## Cu2Sb-type MnAlGe in P4/nmm
r2SCAN+rVV10 results
DOS near E_F (about ±0.4 eV): 0.341 states/eV per atom
spin polarisation in the vicinity of the Fermi level: 34.99 %
largest single-site spin moment (m_max): 2.600 Bohr magnetons
measured: ordered moment 1.4 μB (powder, for Mn, neutron diffraction)

## Hg2CuTi-type Mn2CoGe, Pt_{Co}, on 1 of 8 sublattice sites
SOGGA results
remark: doubtful: it includes the strain energy of another functional's geometry
ΔE_sub: 0.32 eV